Computed values

crystal	symmetry	functional	remark	ΔEf [eV per atom]	expt.
InGa3As3Sb	Cm	r2SCAN+SOC	doubtful: it includes the strain energy of another functional's geometry	-0.35	-
Al8As3PSb4	R3m	MACE-MPA-0 (machine-learned potential)	-	-0.30	-
Ir4Pd4Ge3Si5	Pm, monoclinic	r²SCAN	-	-0.57	-
Ga4As3Sb	Pmm2, orthorhombic	r²SCAN	-	-0.38	-
β1-trinickel silicide	-	PET-OMat-S (machine-learned potential)	-	-0.45	formation enthalpy -149 kJ/mol, or -0.386 eV/atom (298 K)
SnSiO4	I4_1/amd, tetragonal	MACE-MPA-0+D3(BJ) (machine-learned potential)	-	-2.33	-
Mg2SiGeO6	Cm, monoclinic	MACE-MPA-0 (machine-learned potential)	-	-2.45	-
CoSi	Pnma	rSCAN	doubtful: it includes the strain energy of another functional's geometry	-0.39	CoSi (FeSi type, P213): formation enthalpy -24 kcal/mol
TiSnSe4	P2/m, monoclinic	LDA	-	-0.68	-
Ag3NbO4	C2/c, monoclinic	GGA-PBEsol	-	-1.16	-
RuCoAl4	R-3m	GGA-PBE	-	-0.30	-
HfZrN2	I4_1/amd, tetragonal	PET-OMat-S (machine-learned potential)	-	-1.82	-
YAl2N3	P-3m1, trigonal	GGA-PBE	-	-1.13	-
natisite-type Li2TiGeO5	-	MACE-MPA-0 (machine-learned potential)	-	-2.48	-
tetragonal magnesium difluoride	-	GGA-PBE	-	-3.55	formation enthalpy -1113 kJ/mol (298 K)
Ta3NbCr8	P3m1	MACE-MPA-0 (machine-learned potential)	-	-0.10	-
Sn4S3Se5	Cm, monoclinic	PBE+D3(BJ)	-	-0.42	-
Ba2PbAs2O8	P1, triclinic	SevenNet-0 (machine-learned potential)	-	-1.99	-
Bi3Y2LuO9	P31m	SCAN	doubtful: it includes the strain energy of another functional's geometry	-2.52	-
WSSe	R3m, rhombohedral	GGA-PBEsol	doubtful: it includes the strain energy of another functional's geometry	-0.74	-
TaMoN2	P-3m1, trigonal	optB88-vdW	doubtful: it includes the strain energy of another functional's geometry	-0.89	-
In3Al3Sb2PAs3	P31m, trigonal	SevenNet-0 (machine-learned potential)	-	-0.28	-
VCr5Si2	P-4m2, tetragonal	r²SCAN	-	-0.23	-
aluminium antimonide (AlSb)	F-43m, cubic	PBEsol+D3	doubtful: it includes the strain energy of another functional's geometry	-0.10	formation enthalpy -50.4 kJ/mol (zincblende, 298.15 K)
LN (LiNbO3)	C2/m, monoclinic	GGA-PBEsol	doubtful: it includes the strain energy of another functional's geometry	-2.59	LiNbO3 (rhombohedral, R3c): formation enthalpy -1342 kJ/mol (powder, 298 K, oxide melt solution calorimetry with thermochemical cycle)
HfSnO4	P-421m	r²SCAN	-	-2.87	-
AgBa3N	P63/mmc	LDA	doubtful: it includes the strain energy of another functional's geometry	-0.42	-
TeSe5	C2, monoclinic	PBE+D3(BJ)	-	-0.01	-
VCoSi	Pnma, orthorhombic	LDA	doubtful: it includes the strain energy of another functional's geometry	-0.62	-
Mg3TeSe2	Cmc2_1, orthorhombic	MACE-MPA-0 (machine-learned potential)	-	-1.14	-
ScInSi2O7	C2	RPBE	doubtful: it includes the strain energy of another functional's geometry	-2.47	-
GeBi2Te4	R3m, rhombohedral	rSCAN	doubtful: it includes the strain energy of another functional's geometry	-0.17	GeBi2Te4 (R-3m): formation enthalpy -114 kJ/mol